* cubic boron nitride: r2SCAN meta-GGA (remark: without LO-TO splitting) highest Γ-point phonon frequency 1044 1/cm [observed: highest zone-centre phonon 1055 cm⁻¹ (zinc blende, UV Raman)]
* YAgTe2 (yttrium silver telluride) (No. 156): r2SCAN meta-GGA me* 0.72 m₀
* HfCs2SeS2 (No. 63): r2SCAN+rVV10 mean atomic volume 33.6 A^3/atom
* AlLuCO (No. 156): r2SCAN meta-GGA E_f -1.87 eV per atom